Simulation summary

Ga2AlN2P in Cm, Zn substituting for Al (site 2 of 2), 25% Zn by PBE => cell length a 12.93 Å, unit-cell parameter b 3.309 Å, lattice parameter c 8.284 Å, mean distance between the dopant and its 3 nearest neighbours 2.160 Å, lattice volume change on a per-atom basis 0.214 %
2H-tungsten disulphide, 2D sheet, 2 layers by revTPSS => electron affinity χ 3.9 eV [measured: WS2 (R3m): electron affinity 3.62 eV (film, 1 layer, inverse photoemission with UPS)]
Sc2TiSiO7 (010) surface in Cm, monoclinic, 4.3 Å film by PBE => electron affinity χ 2.1 eV
omeiite (OsAs2), substitutional Sb on the As site (Sb_As), 1 in 16 by HSE06@PBE => theoretical largest spacing between adjacent energy levels near the Fermi level 1.126 eV, theoretical HOMO-LUMO energy gap ΔE_HL 1.126 eV [measured: undoped OsAs2 (Pnnm): band gap 0.9 eV (powder, 300 K, optical reflectance)]
CuBiOTe (100) surface in P4/nmm, tetragonal, 6.1 Å film by r²SCAN (remark: doubtful: it includes the strain energy of another functional's geometry) => specific surface energy 0.4 J/m²
BiSb5Se3Te6 in Cm, monoclinic, 2D sheet, 2 layers by PBE+D3(BJ) => theoretical lowest direct bandgap 0.455 eV
LiFeAs, (100) film, about 8 Å thick, with Na for the outermost Li by PBE => mean distance to the closest neighbouring atom 2.444 Å, out-of-plane distance between the outermost atoms 6.972 Å, nearest-neighbour distance from a substitution site to the rest of the slab 2.928 Å
InGaBAs3 in P3m1, trigonal by PBEsol => cell length a 3.895 Å, lattice parameter c 9.774 Å, density ρ 5.432 g/cm³, mean distance to the closest neighbouring atom 2.305 Å, smallest interatomic separation 2.061 Å
Pt3PdGe2Si2 in Pm, monoclinic by PBEsol => DOS within ~0.4 eV of E_F 0.270 states/eV per atom
Pt2Ni3 in C2/m, (001) surface, 12.6 Å film by vdW-DF-cx => net spin moment 0.6 Bohr magnetons per atom
Zn4Se3S in P-43m, cubic by LDA => static k value 10
LaAl4 in I4/mmm, tetragonal by PBE => DOS within ~0.2 eV of E_F 0.512 states/eV per atom
bcc lithium metal, neutral lattice vacancy (V_Li), 32-atom cell, from the pure elements by MACE-MPA-0 (machine-learned potential) => formation enthalpy 0.5 eV [measured: Li (bcc, Im-3m): vacancy formation energy 0.48 eV]
Ni3Sn4 in C2/m, (001) surface, 5.0 Å film by PBEsol => DOS within ~0.2 eV of E_F 0.716 states/eV per atom
TiPdSi2 in P21/m, (010) surface, 7.0 Å film by LDA => DOS within ~0.2 eV of E_F 0.642 states/eV per atom
Cd3Hg2S3Se2 in R3m, neutral Hg-on-Se antisite (next to 4 Hg), 40-atom cell by rev-vdW-DF2 => theoretical largest spacing between adjacent energy levels near the Fermi level 0.232 eV